orthorhombic ordered Na2CuP0.5Sb0.5 [Amm2, orthorhombic] by HSE12s => volume 22.4 Å³ per atom
monoclinic CdNbBr4 [C2/m, monoclinic] by r²SCAN+D3(BJ) (remark: without LO-TO splitting) => highest zone-center phonon 246 cm⁻¹
MgCd4S2Te3 [R3m] by DFT (PBEsol) (remark: doubtful: the gap is so narrow that the bands may be crossed or inverted) => computed smallest direct gap 0.071 eV
α-GeTe [R3m, rhombohedral], (10-10)-plane biaxial strain: -2.4%, cell clamped out of plane by r²SCAN0 => computed band gap 1.02 eV; vs experimental value: unstrained GeTe (R3m): optical gap 0.8 eV (crystalline, approximate absorption edge, probably Burstein-shifted above the true gap)
tetragonal ordered Cs0.5Rb0.5CaSb [P4mm, tetragonal] by PET-OMat-S (machine-learned potential) => volume 43.0 Å³ per atom
monoclinic ordered PbGe0.25Sn0.75 [P2, monoclinic] by DFT (r2SCAN) => formation energy 0.14 eV per atom
tetragonal Ca4GeTe5 [I4/mmm, tetragonal] by SCAN+rVV10 => computed band gap 1.16 eV
cubic Zn7P [Fm-3m, cubic], in the Cu7P lattice by DFT (r2SCAN) => computed band gap 0.00 eV
L21 AlRu2Nb, uniaxial strain ε = +1.5% along [111] by DFT (r2SCAN) => volume 14.7 Å³ per atom; vs experimental value: unstrained AlRu2Nb (Fm-3m): volume 14.43 Å³/atom (diffraction)
cubic AlN [F-43m, cubic], -3% strain along [110], no Poisson relaxation by CHGNet 0.3.0 (machine-learned potential) => energy relative to the unstrained cell 10.10 meV/atom, uniaxial stress, positive in tension -9.747 GPa
Ga7AlN4P4 [P3m1] by PET-OMat-S (machine-learned potential) => shear modulus (Hill average) 57.99 GPa, Young's modulus (Hill average) 146.0 GPa, elastic constant C11 173.5 GPa, elastic constant C12 54.26 GPa, elastic constant C13 58.88 GPa, elastic constant C33 222.0 GPa
tetragonal GaCo2LiSe4 [I-42m, tetragonal] by WC => electron effective mass 1.31 electron masses
orthorhombic ordered In0.25Al0.75Sb [Pmm2, orthorhombic], uniaxial strain ε = -0.8% along [100] by PBEsol+D3 => computed band gap 0.97 eV
CuAu-ordered AlCuSe2, uniaxial strain ε = +0.8% along [110] by HSE06+D3 => mean transverse strain -0.315 %
tetragonal GaMgPt2 [P4/mmm, tetragonal], in the Pt2AgGa lattice by AM05 => density of states within about 0.2 eV of the Fermi level 0.254 states/eV per atom
ZrRh2Ga [Immm] by PBEsol+DMFT => largest lasting moment of a d shell in the paramagnet 0.027 μB, largest instantaneous moment of a d shell 1.209 μB, mass enhancement of the quasiparticles 1.057
rhombohedral ordered KBa0.5Sr0.5I3 [R3, rhombohedral] by PET-MAD-S 1.6 (machine-learned potential) (remark: without LO-TO splitting) => highest zone-center phonon 118 cm⁻¹
monoclinic ZrCaGeO5 [C2/c, monoclinic], biaxially strained by +0.8% in the (001) plane by DFT (PBEsol) => lowest optical phonon at the zone centre (negative if imaginary) -32.30 cm⁻¹, mean electronic relative permittivity 3.942, long-wavelength refractive index (mean over directions) 1.985
Ti3Ta2NbW3Al3 [Cmm2] by DFT (r2SCAN) => density of states within about 0.4 eV of the Fermi level 0.529 states/eV per atom, highest zone-centre vibration of the computed cell 334.1 cm⁻¹, energy of mixing from TiNbWAl and TiTaWAl in the P4mm structure 0.340 meV/atom
cubic ordered PtAl0.25Ga0.75Ge [P-43m, cubic], uniaxial strain ε = -2% along [001] by hybrid DFT (HSE06) => density of states within about 0.4 eV of the Fermi level 0.251 states/eV per atom, energy relative to the unstrained cell 1.174 meV/atom, uniaxial stress, positive in tension -1.130 GPa
NaMnSb [P4/nmm] by hybrid DFT (HSE06) (remark: not the ground state) => volume 27.9 Å³ per atom
LaCu2B2C [I4/mmm] by vdW-DF-cx (remark: doubtful: it includes the strain energy of another functional's geometry) => formation energy -0.23 eV per atom
CdZn5S5Se [P3m1] by DFT-LDA => computed smallest direct gap 1.405 eV
BeCdGe2As4 [I-4], -1% uniaxial strain along [001] by DFT (r2SCAN) => computed smallest direct gap 0.768 eV
monoclinic PtSn2S3Se3 [Cm, monoclinic], (001)-plane biaxial strain: +2%, cell clamped out of plane by DFT-LDA (remark: doubtful: it relaxed to a cell whose proportions differ from the given one's by over 8%) => energy relative to the unstrained cell 9.906 meV/atom, mean in-plane stress, positive in tension 3.560 GPa
monoclinic CdPdMgBa [Cm, monoclinic] by hybrid DFT (HSE06) => computed band gap 0.00 eV
Ni2AuGa [P4/mmm], +2.4% biaxial strain in the (001) plane by HSE12s => volume 13.1 Å³ per atom
tetragonal TlHCl [I4/mmm, tetragonal] by PET-MAD-S 1.6 (machine-learned potential) => shear modulus (Hill average) 4.08 GPa, Young's modulus (Hill average) 9.04 GPa, elastic constant C11 19.46 GPa, elastic constant C12 9.64 GPa, elastic constant C13 -3.83 GPa, elastic constant C33 5.37 GPa
cubic Si4C3Ge [P-43m, cubic], biaxially strained by -0.5% in the (001) plane by DFT (PBEsol) => density of states within about 0.2 eV of the Fermi level 0.138 states/eV per atom, energy relative to the unstrained cell 0.618 meV/atom, mean in-plane stress, positive in tension -1.485 GPa
AlTa2C MAX phase [P6_3/mmc, hexagonal] by DFT (PBEsol) => resistivity from phonons at 300 K (in the basal plane) 9.711 μΩ cm, resistivity from phonons at 300 K (along c) 49.31 μΩ cm, electron-phonon coupling constant λ 0.306, electrons' mean free path at 300 K 10.62 nm; vs experimental value: resistivity 25.6 μΩ cm (ceramic)
orthorhombic HfAgScS4 [Imma, orthorhombic] by DFT (PBEsol) => bulk modulus 81 GPa
monoclinic Y4ZnSe7 [Cm, monoclinic] by DFT (PBEsol) => transverse speed of sound in a polycrystal 2.303 km/s, elastic Debye temperature 266.2 K